Computed values

crystal; symmetry; system; theory; remark; result; lab value
Cs2As4O7; C2; -; r²SCAN; -; E_f -1.46 eV per atom; -
Li3CuF6; R-3; -; r²SCAN; -; calculated band-gap energy 2.08 eV; -
Rb2MnPdF6; Fm-3m; -; r²SCAN; -; "mass density 4.82 g/cm^3; cohesive energy (E_coh) 4.01 eV per atom"; -
Cs2Te; Fm-3m; -; r2SCAN+rVV10; -; atomic volume 58.0 Å3/atom; -
BaTiS3; Cc; -; r2SCAN+rVV10; -; calculated band-gap energy 0.10 eV; BaTiS3 (quasi-1D hexagonal, P63cm): band gap 0.35 eV (polarised infrared transmission)
Lu12Ni5Ga2; Imm2; -; r²SCAN; -; "highest magnetic moment on any atom 0.13 μ_B; net magnetization 0.03 T; spin polarization ratio at the Fermi energy (absolute value) 7 %; magnetic energy difference ΔE = E_other − E_FM (lowest-energy other order) 6 meV per magnetic atom"; -
Rb3Co2O5; P1; -; r2SCAN+U; -; "mass density 4.23 g/cm^3; decomposition energy (negative if stable) 41 meV/atom"; -
Nb2B3; Cmcm; -; GGA-PBE; -; atomic volume 10.1 Å3/atom; -
BeTe; F-43m; -; r²SCAN; -; atomic volume 22.6 Å3/atom; -
ThPa2U; I4/mmm; -; r²SCAN; -; net magnetic moment μ 0.00 μ_B/atom; -
HgZnS2; I-42d; -; r²SCAN; -; net magnetic moment μ 0.00 μ_B/atom; -
Li3Fe4P4; P4mm; -; HSE; -; calculated band-gap energy 0.00 eV; -
B2 MgTl; -; -; r²SCAN; -; "mass density 7.93 g/cm^3; decomposition energy (negative if stable) 12 meV/atom; cohesive energy (E_coh) 1.93 eV per atom; total DOS at the Fermi energy 0.34 per eV per atom"; -
maricite NaMnPO4; Pnma; -; r²SCAN; -; "highest magnetic moment on any atom 4.18 μ_B; net magnetization 0.00 T; magnetic energy difference ΔE = E_other − E_FM (lowest-energy other order) -19 meV per magnetic atom"; -
K2CrReO6; P6_3mc; -; r2SCAN+U; -; "highest magnetic moment on any atom 2.30 μ_B; net magnetization 0.00 T; magnetic energy difference ΔE = E_other − E_FM (lowest-energy other order) -28.6 meV per magnetic atom"; -
Sc2CuGa3; Pmm2; -; r²SCAN; -; E_f -0.60 eV per atom; -
BeGeF4; P2_1; -; r2SCAN+rVV10; -; "mass density 3.15 g/cm^3; cohesive energy (E_coh) 4.75 eV per atom"; -
TiW4C5; P63/mmc; no spin; GGA-PBE; -; atomic volume 10.6 Å3/atom; -
MnFe3VO8; Cm; -; r²SCAN; -; "highest magnetic moment on any atom 3.70 μ_B; net magnetization 0.00 T; magnetic energy difference ΔE = E_other − E_FM (lowest-energy other order) -218 meV per magnetic atom"; -
CoPd2Te2; Ibam; -; r²SCAN; the magnetic order is undecided; net magnetic moment μ 0.00 μ_B/atom; -
CsTlOF2; C2/m; -; HSE; -; E_f -1.78 eV per atom; -
BaLaV2O6; P4/mmm; -; r²SCAN; -; "mass density 6.56 g/cm^3; decomposition energy (negative if stable) 5 meV/atom; cohesive energy (E_coh) 6.39 eV per atom; total DOS at the Fermi energy 0.30 per eV per atom"; -
KCu2NbS4; Ama2; -; HSE; -; calculated min. direct gap 2.73 eV; -
magnesium carbonate; Pnma; -; GGA-PBE; -; E_f -2.00 eV per atom; MgCO3 (magnesite, R-3c): formation enthalpy -1095.8 kJ/mol (298.15 K)
LiNi2MnO4; Cmce; -; r2SCAN+U; -; E_f -1.70 eV per atom; -
HfTc2Sb; Fm-3m; temperature: 1200; PET-MAD, by classical dynamics at 300 K; -; linear CTE at 300 K (MD, universal potential) 9.3 ppm/°C; -
LiMnGa2O5; C2/m; -; r2SCAN+U; -; net magnetic moment μ 0.00 μ_B/atom; -
Na2AlBO4; Pc; -; HSE; -; calculated min. direct gap 6.30 eV; -
PtSbS; P213; -; r²SCAN; -; net magnetic moment μ 0.00 μ_B/atom; -
V2Mn4AlSi; P4/mmm; -; r²SCAN; -; "shear modulus of elasticity 81 GPa; Young's modulus 198 GPa"; -
KCuSe; P4/nmm; -; HSE; -; atomic volume 23.3 Å3/atom; KCuSe (P63/mmc): volume 24.06 Å³/atom (diffraction)
EuGa2H8; P-1; -; r²SCAN; -; E_f -0.18 eV per atom; -